According to DFT-PBEsol, orthorhombic CrPt<sub>4</sub>V in Pmmm (uniaxial [010] strain of -3%) has a lowest optical phonon at the zone centre (negative if imaginary) of 77.68 cm⁻¹. At the r²SCAN+SOC level, SrBi2S6 in P-31m shows a volume of 28.2 Å³/atom. According to r²SCAN+rVV10, trigonal lutetium oxyselenide (Lu<sub>2</sub>O<sub>2</sub>Se) in P-3m1 has a calculated band gap of 2.47 eV. According to DFT-PBEsol, zinc-blende beryllium oxide (+2% (110) biaxial strain, out-of-plane dimension fixed) has a calculated smallest direct gap of 7.064 eV. Measurements on unstrained BeO (wurtzite, P63mc) find a band gap of 10.6 eV.